DFT results

| Formula | Symmetry | System | measured | Method | Remark | Result |
|---|---|---|---|---|---|---|
| rock-salt barium selenide | Fm-3m, cubic | - | smallest direct gap = 3.66 eV (NaCl type, single crystal, 2 K, direct gap at X point) | LDA+SOC | - | calculated E_g^dir 1.716 eV |
| cubic sodium selenoantimonate | I-43m, cubic | - | - | ωB97X | - | calculated E_g^dir 6.713 eV |
| KCuS | Cmcm | - | - | HSE03 | - | calculated E_g^dir 2.882 eV; direction-averaged hole mass m_h (harmonic mean) 1.545 m₀; Hill shear modulus 3.98 GPa; E_VRH 10.96 GPa; ν (Hill average) 0.378; longitudinal wave speed c_L in a polycrystal 2.966 km s⁻¹ |
| GeBi4Te7 | P-3m1, trigonal | ε_[11-20] = -0.8%, uniaxial | unstrained GeBi4Te7 (layered, alternating Bi2Te3 quintuple and GeBi2Te4 septuple layers, PbBi4Te7 type, P-3m1): band gap = 0.17 eV (single crystal, 23 K, ARPES) | HSE06 | - | calculated E_g^dir 0.965 eV |
| Rb3CuI2 | Immm | - | - | LAK | - | calculated E_g^dir 2.544 eV |
| cubic double perovskite Ba2ScTaO6 | - | - | band gap = 4.66 eV (powder, diffuse reflectance) | PBEsol+SOC | - | calculated E_g^dir 2.997 eV |
| sodium scandium indium bromide Na2ScInBr6 | R3, rhombohedral | - | - | HSE06 | - | calculated E_g^dir 3.462 eV |
| GeSb4Se7 | P-3m1, trigonal | shear strain of +4.5% between the [1-100] and [0001] directions | - | optPBE-vdW | - | calculated E_g^dir 0.152 eV |
| Ga3BN3P | P3m1, trigonal | - | - | mBJ | - | calculated E_g^dir 1.661 eV |
| Mo2SSe2Te | Pm, monoclinic | - | - | r2SCAN+D3(BJ) | - | calculated E_g^dir 1.443 eV |
| Ba2GeSe4 | Ama2, orthorhombic | - | - | HSE06 | - | calculated E_g^dir 2.944 eV |
| AlBAs2 | P-4m2, tetragonal | +1.5% biaxial strain parallel to (001) | - | MGGAC | - | calculated E_g^dir 1.287 eV |
| γ-dicalcium silicate | - | - | - | B1WC | - | calculated E_g^dir 5.897 eV |
| AgCl | P63mc | - | AgCl (Fm-3m): smallest direct gap = 5.1 eV (roughly, at an unstated temperature, from the absorption edge) | PBEsol | - | calculated E_g^dir 1.048 eV |
| In3GaSe2S2 | R3m | -1.5% uniaxial strain along [11-20] | - | HSE06+D3(BJ) | - | calculated E_g^dir 1.604 eV; strain energy 1.394 meV/atom; uniaxial tensile stress (negative in compression) -1.182 GPa |
| calcium molybdate (CaMoO4) | Cmcm, orthorhombic | - | CaMoO4 (I41/a): band gap = 3.87 eV (powder, optical band gap) | HSE06 | - | calculated E_g^dir 5.223 eV |
| Ba2InO3F | P4/nmm, tetragonal | +1% biaxial strain parallel to (001) | - | DD-PBE0 | - | calculated E_g^dir 5.292 eV |
| gallium aluminum nitride GaAl2N3 | P-3m1, trigonal | ε_[11-20] = +2%, uniaxial | GaAl2N3 (alloy, P63mc): band gap = 4.87 eV (film, optical transmittance and reflectance) | HSE06 | - | calculated E_g^dir 5.451 eV |
| AlBN2 | Pmc21, orthorhombic | -0.5% biaxial strain parallel to (001) | - | r2SCAN | - | calculated E_g^dir 5.309 eV |
| tantalum ruthenium antimonide TaRuSb | F-43m, cubic | ε_[001] = +3.6%, uniaxial | - | DD-RSH-CAM | - | calculated E_g^dir 2.147 eV |
| indium aluminum gallium nitride In4AlGaN6 | Pm, monoclinic | - | - | LDA | - | calculated E_g^dir 0.249 eV |
| Cs2KCo3Se6 | C2/m | -1.2% biaxial strain in the (100) plane | - | HSE06 | - | calculated E_g^dir 1.759 eV; strain energy 2.058 meV/atom; half-trace of the in-plane stress tensor (compression negative) -1.214 GPa |
| scandium indium aluminum nitride ScInAl2N4 | P2/m, monoclinic | - | - | optB88-vdW | - | calculated E_g^dir 1.944 eV |
| Sn2PtSSe5 | P3m1, trigonal | under 6 GPa | - | B3LYP | doubtful: the step to a band edge, which was taken from another method's bands, may not hold here | calculated E_g^dir 1.975 eV |